First-principles data

Compound, Space group, System, Method, Remark, Mean atomic volume [Å³ per atom], experimental value
fluorite-type Sn2Pt, -, ε_biax = +2.4% in the (110) plane, optB88-vdW, -, 24.9, unstrained Sn2Pt (Fm-3m): volume 22.25 Å³/atom (diffraction)
InAl3S4Se2, Cm, -, optB88-vdW, -, 25.9, -
Pd2Ta3, I4/mmm, -, r2SCAN, -, 16.7, -
VMoS2Se2, P3m1, under 3 GPa pressure, BEEF-vdW, -, 18.6, -
AgSc2AsSe2, I-4m2, +1% uniaxial strain along [100], optB86b-vdW, -, 27.5, -
MnBi2, Pnnm, -, HSE06, not the ground state; doubtful: it relaxed to a cell whose proportions differ from the given one's by over 8%, 28.4, -
YLaS2, R-3m, -, r2SCAN, -, 23.2, -
Hg2Cd3S4Te, Imm2, -, LDA, -, 26.2, -
TiNbC, I41md, -, SevenNet-l3i5 (machine-learned potential), -, 13.8, -
Al2Ca3O6, I4/mmm, -, PBEsol, -, 11.4, Al2Ca3O6 (Pm-3m): volume 13.43 Å³/atom (diffraction)
Ti2CN4, P-3m1, -, r2SCAN, -, 10.5, -
InTa2C, R3m, -, r2SCAN, -, 15.5, -